Computed values

Crystal	Space group	Case	observed	Method	Remark	Result
MgZn2S3	P3m1	+1% biaxial strain in the (0001) plane	-	DFT-r2SCAN	-	out-of-plane strain normal to (0001) -0.655 %
wurtzite ZnO	P63mc	+4.5% shear strain between [0001] and [11-20]	-	DFT-PBEsol	-	strain energy E$_s$ 2.720 meV/atom; shear stress 1.631 GPa
SnTaV$_2$	Cmcm	-	-	DFT-PBEsol	-	cell volume per atom 15.9 A^3/atom
AgAlTe2	R-3m	-	AgAlTe2 (I-42d): band gap 2.27 eV	DFT (LDA)	-	computed energy gap 0.00 eV
AlGa$_2$CuLa	Imm2	-	-	SCAN	-	density of states N(E) averaged over approximately E$_F$ ± 0.2 eV 0.256 states/eV per atom
AlIn$_3$Se$_6$	R3	-	-	rev-vdW-DF2	-	computed energy gap 0.00 eV
PbAs$_2$O$_6$	P$\bar{3}$1m	-	-	PET-OMat-S (machine-learned potential)	-	cell volume per atom 13.3 A^3/atom
ScTlF$_6$	R$\bar{3}$	+3.6% uniaxial strain along [0001]	-	DFT-PBEsol	doubtful: two programs disagree under PBEsol	cell volume per atom 16.1 A^3/atom
Hf3ZrRu4Sb4	P-43m	-	-	DFT-PBEsol	-	density of states N(E) averaged over approximately E$_F$ ± 0.4 eV 1.041 states/eV per atom; VRH shear modulus G 51.47 GPa; VRH Young's modulus 139.0 GPa; highest Gamma-point phonon wavenumber of the calculated cell 206.9 1/cm; excess enthalpy over a mechanical mixture of F$\bar{4}$3m HfRuSb and F$\bar{4}$3m ZrRuSb -0.361 meV/atom; Hill-averaged Poisson ratio 0.350
Zn$_4$CdSe$_2$Te$_3$	R3m	-	-	r²SCAN+D3(BJ)	-	cell volume per atom 27.0 A^3/atom
BiSeBr (bismuth selenobromide)	P6$_3$mc	+2.25% biaxial strain in the (0001) plane, other dimensions held	-	PET-MAD-S 1.6+D3(BJ) (machine-learned potential)	-	lowest optical phonon frequency at Γ (imaginary shown as negative) 17.70 1/cm
γ-gallium(II) selenide	-	-1% uniaxial strain along [1-100]	unstrained GaSe (P63/mmc): volume 24.24 Å³/atom (diffraction)	rVV10	-	cell volume per atom 25.5 A^3/atom
IrMo$_3$	Pm$\bar{3}$n	at 7.5 GPa	-	DFT-HSE06	-	density of states N(E) averaged over approximately E$_F$ ± 0.2 eV 0.797 states/eV per atom
Ba2CuAgC	P4/mmm	-	-	MACE-MPA-0 (machine-learned potential)	-	VRH shear modulus G 14.48 GPa; VRH Young's modulus 38.05 GPa; second-order elastic constant C$_{11}$ 70.43 GPa; second-order elastic constant C$_{12}$ 9.12 GPa; second-order elastic constant C$_{13}$ 13.19 GPa; second-order elastic constant C$_{33}$ 99.97 GPa
CdPb$_2$TeO$_6$	Fm$\bar{3}$m	-	-	r²SCAN+rVV10	doubtful: it includes the strain energy of another functional's geometry	ΔH$_f$ -1.34 eV atom⁻¹
Hg$_5$SeTe$_4$	I$\bar{4}$m2	on the lattice of Cd5SeTe4	-	MGGAC	-	computed minimum vertical band gap 0.365 eV